Computed values

crystal & symmetry & case & observed & functional & remark & result \\
\hline
Y4Zr3O12 & P-1, no. 2 & Ta_{Zr} defect (site 2 of 2), site fraction 1/6 & - & r2SCAN+rVV10 & - & net spin moment of the cell 1 μB; largest spin moment on one atom 0.377 μB \\
GaSe2 & P-1 & sheet, 2 layers & - & HSE06+D3 & - & mean distance to the nearest neighbour 2.378 Å; height between the outermost atoms 8.351 Å; mean spacing of the layers 5.426 Å \\
Pd5ZnBi & P4/mmm, no. 123 & Sb_{Bi} defect, site fraction 1/4 & - & DFT (r2SCAN) & - & substitution energy -0.67 eV \\
TiTaGe & I4/mmm, no. 139 & - & - & DFT-PBEsol & - & energy of formation -0.52 eV/atom \\
InGa6P5As2 & R3m, no. 160 & neutral V_{P} defect (site 5 of 5), 42-atom cell, chemical potentials of the pure elements & - & hybrid DFT (HSE06) & doubtful: it includes the strain energy of another functional's geometry & defect formation energy 4.03 eV \\
(110) Cs2NbBr2I4 surface & C2/m, no. 12 & 13.6 Å slab & - & DFT (r2SCAN) & - & work function 3.81 eV \\
chalcopyrite CuInSe2 & - & Sb_{In} defect, doped with 25% antimony & - & DFT (r2SCAN) & - & lattice constant a 5.859 Å; lattice constant c 11.74 Å; mean distance from the doped site to its 4 nearest neighbours 2.782 Å; change in volume per atom 2.520 % \\
Ca2NiSn2 & C2/m, no. 12 & neutral Ni_{Sn} defect (9-fold site), 30-atom cell, chemical potentials of the pure elements & - & hybrid DFT (HSE06) & doubtful: it includes the strain energy of another functional's geometry & defect formation energy 1.77 eV \\
keatite (SiO2) & P43212, no. 96 & - & a = 7.446, c = 8.584 Å (293 K, diffraction) & hybrid DFT (HSE06) & - & lattice constant a 7.505 Å \\
(100) SrInN surface & P4/nmm, no. 129 & 5.8 Å slab & - & r2SCAN+D3(BJ)-ATM & - & surface energy 1.07 J/m2 \\
TiTaB3 & Cmcm & (001) surface, 7.7 Å film & - & hybrid DFT (HSE06) & doubtful: it includes the strain energy of another functional's geometry & surface energy 4.03 J/m2 \\
(110) CuIn3 surface & P21/m, no. 11 & 10.6 Å slab & - & DFT (LDA) & doubtful & density of states within about 0.2 eV of the Fermi level 0.401 states/eV per atom \\
1T-PdTe2 & - & Au_{Pd} defect, site fraction 1/9 & - & AM05 & doubtful: it includes the strain energy of another functional's geometry & substitution energy 0.85 eV \\
TaTi3Mo2 & P4/mmm, no. 123 & - & - & MACE-MPA-0 (machine-learned potential) & - & bulk modulus 131 GPa \\
Mg3Ir2Cu & C2/m, no. 12 & - & - & DFT (r2SCAN) & - & lattice constant a 4.291 Å; lattice constant b 12.95 Å; lattice constant c 3.187 Å \\
(100) ZrNi2Al5 surface & I4/mmm, no. 139 & 10.0 Å slab & - & DFT-PBEsol & - & work function 4.42 eV \\
(010) La2PdIn2 surface & C2/m, no. 12 & 4.0 Å slab & - & DFT (r2SCAN) & - & work function 3.33 eV \\
La2ScRh4P3 & P-4m2, no. 115 & - & - & HSEsol & - & density of states within about 0.4 eV of the Fermi level 0.356 states/eV per atom \\
CsKSiH6 & F-43m, no. 216 & In_{Si} defect, site fraction 1/8 & - & DFT (r2SCAN) & - & lattice constant a 8.289 Å; mean distance from the doped site to its 6 nearest neighbours 1.900 Å; change in volume per atom 2.335 % \\
Hf4ZrSe10 & C2/m & - & - & PET-OMAD-S+D3(BJ) (machine-learned potential) & - & bulk modulus 43 GPa \\
Ga5Al3TeSe7 & P3m1, no. 156 & Sb_{Se} defect (site 4 of 7), doped with 3.57% antimony & - & DD-RSH-CAM & doubtful & net spin moment of the cell 1 μB \\
stannite Cu2ZnGeS4 & - & Sn_{Zn} defect, site fraction 1/4 & - & DFT-PBEsol & - & substitution energy 1.88 eV \\
Ti3Se4 & P63/m, no. 176 & Y_{Ti} defect, site fraction 1/12 & - & hybrid DFT (HSE06) & - & density of states within about 0.4 eV of the Fermi level 0.399 states/eV per atom \\
Sc3SiS2 & C2/m, no. 12 & In_{Sc} defect (site 1 of 2), site fraction 1/15 & - & DFT (LDA) & - & density of states within about 0.4 eV of the Fermi level 0.372 states/eV per atom \\
Ag2GaBO4 & I-4 & Ni substituting for Ag (site 2 of 2), 12.5% Ni & - & hybrid DFT (HSE06) & doubtful & calculated widest gap near the Fermi level 1.010 eV \\
MgIrRhAl & F-43m, no. 216 & neutral V_{Mg} defect, supercell of 32 atoms & - & DFT (LDA) & - & density of states within about 0.4 eV of the Fermi level 0.465 states/eV per atom \\
Ba2P & Cmce & Cs substituting for Ba, 1 in 16 & - & SOGGA & - & density of states within about 0.4 eV of the Fermi level 0.635 states/eV per atom \\
La6C2N & C2/m & (010) surface, 7.3 Å film & - & vdW-DF-C09 & - & density of states within about 0.2 eV of the Fermi level 0.741 states/eV per atom \\
Ag2CdSiSSe3 & Cm & - & - & optB88-vdW & - & calculated widest gap near the Fermi level 0.384 eV; calculated gap between filled and empty levels 0.384 eV \\
YMnPdSi2 & - & film, in (100) orientation,, film thickness ~8 Å & - & DFT (LDA) & - & work function 4.16 eV \\
Sc4Rh2Ga & R-3m & - & - & HISS & - & calculated band gap 0.00 eV \\
(010) ZnGaNO surface & Pmc21, no. 26 & 5.6 Å slab & - & DFT (r2SCAN) & - & ionization energy 6.11 eV \\